AgHg2BS4 [Pmn21], (010)-oriented surface; r2SCAN+rVV10; surface formation energy: 0.4 J/m²
strontium yttrium tantalate [I4/m]; r2SCAN; formation enthalpy: -3.5 eV per atom
L12 Pt3Sn [Pm-3m]; LDA; crystal density: 18.55 g cm⁻³; formation energy with respect to competing phases: -67 meV atom⁻¹; density of states at the Fermi level: 0.31 per eV per atom
ZnInGeAs3 [Cm], (100)-oriented surface; r2SCAN; surface formation energy: 0.7 J/m²
Li3AlH6 [R-3], (14-50) surface; r2SCAN; surface formation energy: 0.5 J/m²
MnCo5Ga4 [P4/mmm]; r2SCAN; computed band-gap energy: 0.0 eV
Zr2TiN3 [P-3m1], (10-12)-oriented surface; r2SCAN (remark: on (10−12), with the saddle 0.05 eV below the gas); E_a(NH3(g) dissociative adsorption, r2SCAN): 0.00 eV
Ca3NCl3 [P21/m]; r2SCAN; computed band-gap energy: 3.0 eV
LiCu3 [I4/mmm]; r2SCAN; G: 43 GPa; E: 113 GPa
Sc3ReO [C2/m], (10-2)-oriented surface; r2SCAN; surface formation energy: 1.5 J/m²
LiGa(BO3)(OH)·H2O [Cc]; r2SCAN+rVV10; magnetic moment: 0.0 μB/atom
MnGa15Bi8P8 [C2]; r2SCAN+rVV10; largest atomic magnetic moment: 3.88 Bohr magnetons; magnetization: 0.06 T; magnitude of the spin polarisation P at the Fermi energy: 87 %; energy of the lowest non-ferromagnetic order relative to the ferromagnetic state: 12 meV per magnetic atom
NiPdTe [Pnma]; r2SCAN; G: 41 GPa; E: 112 GPa
iron(III) niobate [C2/m]; r2SCAN; atomic volume: 13 Å3/atom; vs lab value: volume = 12.11 Å³/atom (diffraction)
Sc7VB16 [P6/mmm], single vanadium impurity atom; r2SCAN; dopant solution energy: -2.21 eV; dopant solution energy at the solubility limit: 0.34 eV; solute misfit volume ΔV: -7.4 Å^3
Cs2NiO2 [I4/mmm]; r2SCAN+U; E_form of the lowest-energy stoichiometric antisite pair: 4.16 eV
YZrN2 [R-3m], single scandium impurity atom; r2SCAN; solution energy of Sc: -3.02 eV; solution energy of Sc at the solubility limit: 0.11 eV; misfit volume of Sc: -1.0 Å^3
Bi2Mg4O9 [P-3c1]; DD-RSH-CAM with spin-orbit coupling; offset of the lowest direct gap above the band gap calculated with DD-RSH-CAM: 0.00 eV
Ti2CSb [P63/mmc], (10-12) surface; r2SCAN; vacuum work function: 3.5 eV
YCuO3 [Pnma], (100)-oriented surface; r2SCAN; surface formation energy: 1.2 J/m²
AgC2O2 [P21/c]; HSE06; computed min. direct gap: 2.86 eV
aluminum monotelluride [P-3m1], (0001)-oriented surface; r2SCAN+rVV10; VBM depth below vacuum: 5.2 eV
Mg3HgS4 [P-43m], neutral Hg vacancy, Hg-rich; r2SCAN; defect formation enthalpy ΔH_f: 3.8 eV
magnesium orthogermanate [Imma], (001)-oriented surface; r2SCAN+rVV10; semilocal electron affinity χ = E_vac − E_C: 3.33 eV; E_vac − E_VBM (semilocal DFT): 7.11 eV
hexagonal zirconium monoxide; PBEsol; atomic volume: 13 Å3/atom; vs lab value: ZrO (Fm-3m): volume = 12.33 Å³/atom (diffraction)
SrBe8Cd7Si16As32 [I-4]; r2SCANh; computed band-gap energy: 1.8 eV
CaGaO(BO3) [Ccc2]; derived from HSE06, and from the study of self-trapping (r2SCAN, with the carrier's self-interaction removed), with any spin-orbit correction; computed separation of the self-trapped hole level from the CBM (any SOC correction included in the gap): 3.44 eV
beta-HfMo2O8 [C2/c]; HSE06; atomic volume: 13 Å3/atom
CuIn3Se5 [Fdd2]; r2SCAN; magnetic moment: 0.0 μB/atom
spiroffite-type Co2Te3O8; r2SCAN; largest atomic magnetic moment: 2.52 Bohr magnetons; magnetization: 0.00 T; energy of the lowest non-ferromagnetic order relative to the ferromagnetic state: -27 meV per magnetic atom
Ni2HTeO6 [P1]; HSE06; computed band-gap energy: 2.3 eV
In12RhV3O28 [P1]; r2SCAN; magnetic moment: 0.0 μB/atom